With HSE06, we obtain for Mg3BeSe4 (I-42m) a calculated least direct gap of 3.79 eV.
With HSE06, we obtain for Cd<sub>3</sub>SiAs<sub>6</sub> (Pnn2, orthorhombic) a calculated least direct gap of 1.25 eV.
Calculations on GaGe<sub>2</sub>Si<sub>4</sub>As (I-4, tetragonal) with HSE06 yield a calculated least direct gap of 0.88 eV.
In experiments on GaAl3O6 (alloy, R-3c), the band gap is 7.88 eV (film, XPS energy-loss onset). With HSE06, we obtain for GaAl<sub>3</sub>O<sub>6</sub> (R3, rhombohedral) a calculated least direct gap of 6.91 eV.
Calculations on monocalcium gallate (R-3m, rhombohedral) with HSE06 yield a calculated least direct gap of 3.37 eV and a density of 4.72 g/cm³.
With HSE06, we obtain for KCuSc2Te4 (Cmcm) a calculated least direct gap of 1.25 eV, a density of 5.09 g/cm³ and an energy above competing phases of 44 meV/atom.
With HSE06, we obtain for CsPbAs (P6<sub>3</sub>mc, hexagonal) a calculated least direct gap of 0.89 eV.
As measured, LaSi3N5 (P212121) has an optical gap of 4.5 eV (as the onset of absorption, at an unstated temperature, by diffuse reflectance). With HSE06, we obtain for LaSi3N5 (P212121) a calculated least direct gap of 4.80 eV.
With r²SCAN, we obtain for ZnPt3O7 (P63) a calculated least direct gap of 1.54 eV.
Calculations on SrW<sub>2</sub>O<sub>7</sub> (P2<sub>1</sub>/c, monoclinic) with r²SCAN yield a calculated least direct gap of 3.41 eV.
Calculations on Mg3In2GaAs3Se3 (P3m1) with HSE06 yield a calculated least direct gap of 0.41 eV, a density of 4.33 g/cm³ and an energy above competing phases of 50 meV/atom.
Calculations on AgScV<sub>2</sub>Te<sub>4</sub> (P2<sub>1</sub>/m, monoclinic) with HSE06 yield a calculated least direct gap of 1.51 eV.